{"compound": "YInAl₁₀N₁₂", "space_group": "P1̄, no. 2", "method": "LAK", "heat of formation [eV/atom]": -1.13}
{"compound": "HfZrTi₂Si₈", "space_group": "Cm, no. 8", "method": "SevenNet-0 (machine-learned potential)", "heat of formation [eV/atom]": -0.60}
{"compound": "3R-molybdenum(IV) selenide", "method": "PBE+D3(BJ)", "heat of formation [eV/atom]": -0.68, "experiment": "MoSe2 (P63/mmc): formation enthalpy -234.2 kJ/mol, or -0.8091 eV/atom (powder, 298.15 K, fluorine-combustion calorimetry)"}
{"compound": "MnFe₅", "space_group": "P3̄m1, no. 164", "method": "AM05", "heat of formation [eV/atom]": 0.05}
{"compound": "Sr5P3O12", "space_group": "P-1", "method": "GGA-PBE", "heat of formation [eV/atom]": -2.30}
{"compound": "Li₄Mn₃FeAs₄O₁₆", "space_group": "Pm, no. 6", "method": "GGA-PBE", "remark": "not the ground state", "heat of formation [eV/atom]": -1.51}
{"compound": "IrPdGe", "space_group": "P4/nmm", "method": "GGA-PBEsol", "remark": "doubtful: it includes the strain energy of another functional's geometry", "heat of formation [eV/atom]": -0.24}
{"compound": "In₂GaTe₂Se", "space_group": "P3m1, no. 156", "method": "GGA-PBEsol", "heat of formation [eV/atom]": -0.30}
{"compound": "AuSbTe₂", "space_group": "R3m, no. 160", "method": "GGA-PBE", "heat of formation [eV/atom]": -0.06}
{"compound": "InAlO3", "space_group": "C2/m", "method": "GGA-PBE", "heat of formation [eV/atom]": -2.17}
{"compound": "Hf₄ZrNbC₂N₄", "space_group": "Amm2, no. 38", "method": "GGA-PBE", "remark": "doubtful: it includes the strain energy of another functional's geometry", "heat of formation [eV/atom]": -1.47}
{"compound": "ordered Cd₀.₅Zn₀.₅Te", "space_group": "P3m1, no. 156", "method": "rev-vdW-DF2", "heat of formation [eV/atom]": -0.39}
{"compound": "NaLiTa₂O₆", "space_group": "R3, no. 146", "method": "r²SCAN", "heat of formation [eV/atom]": -2.87}
{"compound": "In₅GaSe₆", "system": "freestanding sheet", "method": "optB86b-vdW", "remark": "doubtful: it includes the strain energy of another functional's geometry", "heat of formation [eV/atom]": -0.42}
{"compound": "Pt₂Co₃Ni₃", "space_group": "C2/m, no. 12", "method": "GGA-PBEsol", "heat of formation [eV/atom]": -0.02}
{"compound": "HfZr₂CN₂", "space_group": "Immm, no. 71", "method": "MACE-MPA-0 (machine-learned potential)", "heat of formation [eV/atom]": -1.55}
{"compound": "HfMo2Si6", "space_group": "C222", "method": "rev-vdW-DF2", "remark": "doubtful: it includes the strain energy of another functional's geometry", "heat of formation [eV/atom]": -0.43}
{"compound": "Pb₂P₂S₇", "space_group": "C2, no. 5", "method": "GGA-PBEsol", "heat of formation [eV/atom]": -0.37}
{"compound": "ordered Ga₁.₅Al₀.₅O₃", "space_group": "R3, no. 146", "method": "r²SCAN+rVV10", "remark": "doubtful: it includes the strain energy of another functional's geometry", "heat of formation [eV/atom]": -2.47}
{"compound": "C40 tantalum disilicide", "space_group": "P6₂22, no. 180", "method": "revTPSS", "remark": "doubtful: it includes the strain energy of another functional's geometry", "heat of formation [eV/atom]": -0.62, "experiment": "formation enthalpy -27.9 kcal/mol (298 K)"}
{"compound": "In₃AlB₂P₃Sb₃", "space_group": "P31m, no. 157", "method": "GGA-PBEsol", "heat of formation [eV/atom]": 0.03}
{"compound": "TaW2CN2", "space_group": "Cm", "method": "r²SCAN", "remark": "doubtful: it includes the strain energy of another functional's geometry", "heat of formation [eV/atom]": -0.63}
{"compound": "ordered Hf₀.₅Zr₀.₅O₂", "space_group": "Pc, no. 7", "method": "GGA-PBE", "remark": "doubtful: it includes the strain energy of another functional's geometry", "heat of formation [eV/atom]": -3.43}
{"compound": "ordered FeGe₀.₅Si₀.₅", "space_group": "Pmn2₁, no. 31", "method": "MACE-MPA-0 (machine-learned potential)", "heat of formation [eV/atom]": -0.21}